Computed values

[TPSS] BiSb3Se2Te4 [Imm2]: density of states N(E) averaged over approximately EF ± 0.2 eV = 0.567 states/eV per atom
[PW91] NiPt [R-3m]: density of states N(E) averaged over approximately EF ± 0.2 eV = 1.381 states/eV per atom, avg. Fermi velocity vF = 3.468 10⁵ m/s, spin polarisation of the electronic states near the Fermi level = -61.35 %, maximum local spin moment = 0.790 Bohr magnetons; vs measured: Ni0.5Pt0.5 (alloy, Fm-3m): ordered moment 0.28 μB (for Ni, magnetic diffuse neutron scattering)
[DFT-LDA] PbSi3C2Ge2 [P3m1, No. 156], in the SnSi3C2Ge2 lattice: density of states N(E) averaged over approximately EF ± 0.2 eV = 0.220 states/eV per atom
[r²SCAN] AuTe2I [Pmma, No. 51], +2.4% biaxial strain parallel to (001) (remark: doubtful): density of states N(E) averaged over approximately EF ± 0.2 eV = 0.117 states/eV per atom
[PW91] TiIrO4 [Cmmm, No. 65], under +5.4% shear between [010] and [100]: density of states N(E) averaged over approximately EF ± 0.2 eV = 0.396 states/eV per atom, strain-induced change in total energy = 3.130 meV/atom, τ = 1.814 GPa
[DFT-LDA] Ni2In-type Cu2In, at 6 GPa: density of states N(E) averaged over approximately EF ± 0.2 eV = 0.182 states/eV per atom
[PBE+D3] Ba2Ag2PBi [P-6m2, No. 187] (remark: doubtful): density of states N(E) averaged over approximately EF ± 0.2 eV = 0.090 states/eV per atom
[RPBE] nickel monosilicide (NiSi) [Pmmn, No. 59], (100) in-plane biaxial strain of +2.4%, no out-of-plane cell relaxation: density of states N(E) averaged over approximately EF ± 0.2 eV = 0.287 states/eV per atom, avg. Fermi velocity vF = 5.623 10⁵ m/s